Simulation summary

cubic PbTiO3 (space group Pm-3m), at 4 GPa by hybrid DFT (HSE06) => calculated lowest direct bandgap 2.695 eV
CsCl-type CsI (space group Pm-3m) by GW (G₀W₀@PBEsol) => calculated lowest direct bandgap 5.735 eV; vs measured: band gap = 6.14 eV (9 K, three-photon spectroscopy)
cubic BaZrO3 (space group Pm-3m), +2% (111) biaxial strain by WC => calculated lowest direct bandgap 3.070 eV; vs measured: unstrained BaZrO3 (cubic perovskite, Pm-3m): smallest direct gap = 4.86 eV (UV-visible transmittance)
3C-SiC (space group F-43m) by revPBE => calculated lowest direct bandgap 4.535 eV; vs measured: smallest direct gap = 6.0 eV (cubic, 300 K)
InTe, sheet by DFT (r2SCAN) => calculated lowest direct bandgap 1.837 eV
ZrI4 (space group P-43m), -2% (001) biaxial strain by rev-vdW-DF2 => calculated lowest direct bandgap 2.560 eV
Ba3BPO7 (space group P6_3mc), +1.5% uniaxial deformation along [0001] by HSE06@PBE => calculated lowest direct bandgap 5.080 eV
CaCO3 (space group Pnma) by HSE06@PBE => calculated lowest direct bandgap 7.025 eV
ZnWO4, 2D form by hybrid DFT (HSE06) => calculated lowest direct bandgap 5.264 eV
In2S3 (space group R-3c), +0.8% biaxial strain in the (0001) plane by PBE0 => calculated lowest direct bandgap 1.999 eV; vs measured: unstrained In2S3 (β, I41/amd): smallest direct gap = 2.03 eV (300 K, optical)
wurtzite GaP (space group P6_3mc), +3% (11-20) biaxial strain by DFT (r2SCAN) => calculated lowest direct bandgap 1.669 eV; vs measured: GaP (P63mc): band gap = 2.19 eV (nanostructure, film, 10 K, photoluminescence excitation)
GeBiSbTe4, 2D form, biaxial strain ε∥ = -1% by hybrid DFT (HSE06) => calculated lowest direct bandgap 0.878 eV
Ge3SSeTe (space group I4mm) by HSE06@PBE => calculated lowest direct bandgap 0.604 eV
Pb2TiSnO6 (space group P4mm) by hybrid DFT (HSE06) => calculated lowest direct bandgap 3.326 eV
Cd2SeS (space group Pmn21), +0.5% biaxial strain in the (001) plane by HSE06@PBE => calculated lowest direct bandgap 1.453 eV
InAlN2 (space group Pmn21), at 1.5 GPa by LAK => calculated lowest direct bandgap 1.730 eV; vs measured: Al0.5In0.5N (alloy, wurtzite, P63mc): optical gap = 2.56 eV (film, sputtered on sapphire, degenerate n-type 10^20-10^21 cm-3, Burstein-Moss shifted)
ordered W0.75Mo0.25S2 (space group Pmm2), -1.5% (010) biaxial strain, out-of-plane dimension fixed by HSE06@PBE => calculated lowest direct bandgap 1.834 eV; vs measured: W0.75Mo0.25S2 (alloy, P63/mmc): optical gap = 1.9 eV (1 layer, reflectance contrast at room temperature)
ordered Cd0.5Zn0.5C2N2S2 (space group I-4), +2.4% (001) biaxial strain, out-of-plane dimension fixed by DFT (PBEsol) => calculated lowest direct bandgap 3.758 eV
open-framework Si (Si24) by DFT (r2SCAN) => calculated lowest direct bandgap 0.777 eV; vs measured: smallest direct gap = 1.39 eV (powder, optical absorption edge)
4H-GeC (space group P63mc) by hybrid DFT (HSE06) => calculated lowest direct bandgap 4.402 eV
Ga5BN6 (space group R3) by hybrid DFT (HSE06) => calculated lowest direct bandgap 3.694 eV
chalcopyrite MgSiN2 (space group I-42d), +3% uniaxial strain along [110] by LDA (VWN) => calculated lowest direct bandgap 3.560 eV; vs measured: MgSiN2 (Pna21): smallest direct gap = 6.35 eV (film, optical transmittance)
Mg2TiHfO6 (space group R3) by GW (G₀W₀@PBEsol) => calculated lowest direct bandgap 6.112 eV
AlBN2 (space group P-4m2), +2% (100) biaxial strain by GW (G₀W₀@PBE) => calculated lowest direct bandgap 4.304 eV
AsSbSeTe2, 2D form by hybrid DFT (HSE06) => calculated lowest direct bandgap 0.915 eV
LiLaMo2O8 (space group I-4), at 8 GPa by DFT (PBEsol) => calculated lowest direct bandgap 3.412 eV
HfZrSe4, sheet, +3% uniaxial strain along a shortest lattice vector, other dimensions held by hybrid DFT (HSE06) => calculated lowest direct bandgap 1.244 eV
Sr3AsCl3 (space group Pm-3m) by PBE+D3 => calculated lowest direct bandgap 1.550 eV
Al4P2BiSb (space group Pmm2) by DFT (PBEsol) => calculated lowest direct bandgap 0.229 eV
ordered RbO3Br0.5Cl0.5 (space group Cm), same cell size and shape as Cs2O6BrCl by PBE0@PBE => calculated lowest direct bandgap 6.531 eV
Cs2ZnS2 (space group Ibam), +4.5% biaxial strain in the (001) plane by HSE06@PBE => calculated lowest direct bandgap 3.813 eV
SnCSi2O8 (space group C2), P = 4 GPa by DFT (PBE) => calculated lowest direct bandgap 2.972 eV